DFT results

Q: What does hybrid DFT (HSE06) give for M'-type gadolinium orthotantalate?
A: The theoretical least direct gap is 6.08 eV and the theoretical band gap with spin-orbit coupling is 5.63 eV.

Task: estimate the HSE06, as a correction to r²SCAN+rVV10 result for the (011̄2) MgPbF₆ surface (space group R3̄).
Answer: ionisation energy by HSE06 12.30 eV and electron affinity by HSE06 at the most stable face 6.87 eV

Measurements on Cu3YTe3 (trigonal, P-3) find a band gap of 0.72 eV (thermal gap from conductivity).
Q: What does hybrid DFT (HSE06) give for Cu₃YTe₃ (space group R3̄)?
A: The theoretical least direct gap is 1.77 eV and the theoretical band gap with spin-orbit coupling is 0.98 eV.

Task: estimate the DFT (r2SCAN) result for Ag₂PdY (space group I4/mmm).
Answer: shear modulus 28 GPa and Young's modulus 78 GPa

Q: What does r²SCAN+rVV10, against HSE06's band edges give for interstitial Mg in Ba7Bi4O (space group C2/m)?
A: The defect's donor level, below the conduction-band bottom is 0.45 eV and the defect's deepest level, from the nearer band edge is 0.57 eV.

Q: What does r²SCAN+rVV10 give for AlCd₂AgTe₄ (space group I4̄)?
A: The volume is 32.4 Å³/atom.

Q: What does r²SCAN+rVV10 give for LiInS2 (space group Pna21)?
A: The energy of the cheapest swap of two unlike atoms is 1.21 eV.

Task: estimate the DFT (r2SCAN) result for cubic pyrochlore calcium pyrotantalate.
Answer: electronic permittivity behind the polarons 4.48, static permittivity behind the polarons 61.6 and mean energy of the longitudinal polar phonons 77 meV

Q: What does DFT (r2SCAN) give for Sᵢ in GaHf₄C₂ (space group Cmcm)?
A: The binding energy of one added S atom is -0.99 eV, the volume that one added S atom takes up is 15.2 Å³ and the change of the cell's net moment with one S atom added is 0.00 μB.

Q: What does DFT (r2SCAN) give for GdNiGa2 (space group Cmcm)?
A: The volume is 17.5 Å³/atom.

In experiments on SrTa2O6 (Pnma), the band gap is 4.4 eV (powder, diffuse-reflection absorption spectroscopy).
Task: estimate the hybrid DFT (HSE06) result for strontium metatantalate (space group Pnma).
Answer: theoretical band gap 4.91 eV

Q: What does DFT (r2SCAN) give for Ni₄BaKP₄ (space group P4/mmm)?
A: The theoretical band gap is 0.00 eV.

Q: What does DFT (LDA) give for Nb₃ZrC (space group Pnma)?
A: The bulk modulus is 190 GPa.

Task: estimate the r²SCAN+rVV10 result for Ti₄O₅ (space group I4/m).
Answer: elongation of the equilibrium shape 1, flatness of the equilibrium shape 1.02, share of the equilibrium shape on its main form of face 60 %, mean surface energy of the equilibrium shape 1.426 J/m², formation energy of a 5 nm particle -2.887 eV per atom and sphericity of the equilibrium shape 0.85

Task: estimate the DFT (r2SCAN) result for the (311̄) ZnAu₆Mg₃ surface (space group P2₁/m).
Answer: work function 4.38 eV

Task: estimate the DFT (r2SCAN) result for Ni₅MnP (space group P4/mmm).
Answer: shear modulus 88 GPa and Young's modulus 230 GPa

Measurements on Rh2Si (Pnma) find a density of 9.899 g/cm³ (PbCl2 type, X-ray density).
Q: What does DFT (r2SCAN) give for Rh2Si (space group Pnma)?
A: The density is 9.86 g/cm³, the energy above competing phases is -33 meV/atom, the cohesive energy is 5.93 eV/atom and the states at Fermi level is 0.75 per eV per atom.

Q: What does DFT (r2SCAN) give for Al₁₆Fe₃Y₄ (space group Pm)?
A: The shear modulus is 57 GPa and the Young's modulus is 140 GPa.

Q: What does RPBE give for the (100) Ga₄Ti₃Hf₂ surface (space group Cmcm) (slab: large)?
A: The adsorption energy of H by RPBE is -1.099 eV.

Q: What does an estimate of Ce³⁺'s light (r²SCAN+U ΔSCF and a learned potential's force constants) give for Al₂Sr₂SiO₇ (space group P2₁)?
A: The estimated Stokes shift of Ce³⁺ is 0.21 eV and the estimated width of each of Ce³⁺'s two emission bands at 300 K is 189 meV.

Task: estimate the DFT (r2SCAN) result for ThOSe (space group P4/nmm).
Answer: density-of-states mass of the electrons 0.55 mₑ, density-of-states mass of the holes 0.85 mₑ, electrons' least distance to the next band, among the states near their edge 0.96 eV, electron mass in the lightest direction 0.40 mₑ, electron mass in the heaviest direction 1.09 mₑ and distance from the electrons' edge to the other spin's 0.00 eV

Task: estimate the hybrid DFT (HSE06) result for Tl₂I₃O₉ (space group P1̄).
Answer: theoretical least direct gap 3.07 eV and theoretical band gap with spin-orbit coupling 2.95 eV

Q: What does r²SCAN+rVV10 give for ZnPdY (space group Pnma)?
A: The magnetic moment is 0.00 μB/atom.

Task: estimate the DFT (r2SCAN) result for the (001) C3A surface (space group P1) (remark: perhaps lowered by a distortion).
Answer: surface energy 1.27 J/m2

Q: What does r²SCAN+rVV10 give for BiIn₂Se (space group P3̄m1)?
A: The density is 6.37 g/cm³, the energy above competing phases is 93 meV/atom, the cohesive energy is 2.87 eV/atom and the states at Fermi level is 0.01 per eV per atom.

Task: estimate the DFT (r2SCAN) result for V4Mo3Al (space group Im-3m).
Answer: density 7.55 g/cm³, energy above competing phases 13 meV/atom, cohesive energy 5.09 eV/atom and states at Fermi level 0.36 per eV per atom

Task: estimate the r²SCAN+rVV10 result for the (100) surface of gamma-TiAl (space group P4/mmm).
Answer: work function 4.46 eV

Task: estimate the DFT (r2SCAN) result for spinel MgRh2O4 (space group Fd-3m).
Answer: electronic permittivity by r2SCAN 6.06

When SnSe (Fm-3m) is measured, the volume is 27.27 Å³/atom (diffraction).
Q: What does r²SCAN+rVV10 give for rock-salt stannous selenide (space group Fm3̄m)?
A: The volume is 26.8 Å³/atom.

Q: What does the study of doping limits (r²SCAN, against HSE06's band edges) give for ZnK₂SiTe₄ (space group I4̄2m)?
A: The n-type doping limit below the conduction-band bottom is 0.65 eV, the p-type doping limit above the valence-band top is 0.33 eV and the higher doping limit is 0.65 eV.

Task: estimate the DFT (r2SCAN) result for the (110) MgLa₄ surface (space group I4/mmm).
Answer: surface energy 0.82 J/m2

Q: What does r²SCAN+rVV10 give for the (32̄1̄2) Pd₄Lu₃ surface (space group R3̄)?
A: The work function is 3.77 eV.